Q: What does r²SCAN+rVV10 give for Hf1 Li1 N1 O1 in I4₁md?
A: The shear modulus is 105 GPa and the Young's modulus is 261 GPa.

Q: What does DFT (PBEsol) give for Fe1 Li1 P1 in P4/nmm?
A: The shear modulus is 54 GPa and the Young's modulus is 133 GPa.

Q: What does r2SCAN meta-GGA give for Na1 Si1 in C2/c?
A: The shear modulus is 11 GPa and the Young's modulus is 28 GPa.

Q: What does DFT-LDA give for C2 Ta1 V2 in R-3m?
A: The shear modulus is 139 GPa and the Young's modulus is 355 GPa.

Q: What does r2SCAN meta-GGA give for LiLa2MoO6 in P21/c?
A: The shear modulus is 42 GPa and the Young's modulus is 111 GPa.

Q: What does r²SCAN+rVV10 give for Mo1 Ta1 in Pm-3m?
A: The shear modulus is 84 GPa and the Young's modulus is 226 GPa.

Task: estimate the r2SCAN meta-GGA result for C4 O3 Zr8 in C2/m.
Answer: shear modulus 125 GPa and Young's modulus 310 GPa

Task: estimate the r²SCAN+U result for Ni1 O6 Ta2 in P4₂/mnm.
Answer: shear modulus 95 GPa and Young's modulus 249 GPa

Q: What does r2SCAN meta-GGA give for Ca1 O8 V2 Zr1 in I-4m2?
A: The shear modulus is 57 GPa and the Young's modulus is 151 GPa.

Task: estimate the DFT-LDA result for Mo1 N1 Zr1 in P4/nmm.
Answer: shear modulus 150 GPa and Young's modulus 380 GPa

Task: estimate the r²SCAN+rVV10 result for Hg1 Se5 Zn4 in I-4.
Answer: shear modulus 26 GPa and Young's modulus 68 GPa

Task: estimate the r²SCAN+rVV10 result for In6 Mg2 Sn1 in P-1.
Answer: shear modulus 8 GPa and Young's modulus 23 GPa

Task: estimate the r2SCAN meta-GGA result for C3 Ni1 U2 in Pnma.
Answer: shear modulus 88 GPa and Young's modulus 225 GPa

Q: What does r²SCAN+rVV10 give for BaCu2SnS4 in P3121?
A: The shear modulus is 28 GPa and the Young's modulus is 74 GPa.

Q: What does r²SCAN+rVV10 give for Cu2 S1 Si1 Te2 in Imm2?
A: The shear modulus is 28 GPa and the Young's modulus is 74 GPa.

Q: What does r2SCAN meta-GGA give for antiperovskite Cu₃ZnN?
A: The shear modulus is 38 GPa and the Young's modulus is 105 GPa.

Task: estimate the r2SCAN meta-GGA result for Cu1 O24 Pb7 Ti8 in P4mm.
Answer: shear modulus 43 GPa and Young's modulus 107 GPa

Q: What does r2SCAN meta-GGA give for Bi3 Sr4 in I-43d?
A: The shear modulus is 16 GPa and the Young's modulus is 40 GPa.

Task: estimate the r²SCAN+rVV10 result for Au1 Bi24 S48 Sb7 in P1.
Answer: shear modulus 9 GPa and Young's modulus 26 GPa

Q: What does r2SCAN meta-GGA give for B4 Ir5 Y2 in Fmmm?
A: The shear modulus is 121 GPa and the Young's modulus is 309 GPa.

Task: estimate the r2SCAN meta-GGA result for CaFe2O4-type SrSc₂O₄.
Answer: shear modulus 90 GPa and Young's modulus 227 GPa

Q: What does r²SCAN+rVV10 give for Ga4 S1 Se3 in P6₃mc?
A: The shear modulus is 20 GPa and the Young's modulus is 51 GPa.

In the lab, GeTe (R3m) shows a shear modulus of 20 GPa (resonant ultrasound spectroscopy at room temperature) and a Young's modulus of 50.9 GPa (resonant ultrasound spectroscopy at room temperature).
Q: What does r2SCAN meta-GGA give for cubic GeTe in Fm-3m?
A: The shear modulus is 46 GPa and the Young's modulus is 106 GPa.

Q: What does r2SCAN meta-GGA give for O2 Ti3 in R-3c?
A: The shear modulus is 120 GPa and the Young's modulus is 304 GPa.

Q: What does r²SCAN+U give for Mg1 Ni1 O4 Si1 in Imma?
A: The shear modulus is 120 GPa and the Young's modulus is 301 GPa.

Q: What does r²SCAN+rVV10 give for Bi3 Sc10 Te3 in P-62m?
A: The shear modulus is 37 GPa and the Young's modulus is 95 GPa.

Task: estimate the r2SCAN meta-GGA result for beta-Mn-type Mo₃Al₂C.
Answer: shear modulus 91 GPa and Young's modulus 241 GPa

Q: What does r²SCAN+rVV10 give for Cs3 H1 Te2 in P2₁/c?
A: The shear modulus is 5 GPa and the Young's modulus is 12 GPa.

Task: estimate the r2SCAN meta-GGA result for LaAuSb in P63/mmc.
Answer: shear modulus 36 GPa and Young's modulus 93 GPa

Task: estimate the r2SCAN meta-GGA result for Cr7 O32 Sr8 Te1 in P1.
Answer: shear modulus 28 GPa and Young's modulus 73 GPa

Q: What does r²SCAN+rVV10 give for Ag1 Cu1 Hg1 Se4 Si1 in I-4?
A: The shear modulus is 18 GPa and the Young's modulus is 49 GPa.

Task: estimate the DFT (PBEsol) result for Ca3Pd2 in R-3.
Answer: shear modulus 20 GPa and Young's modulus 52 GPa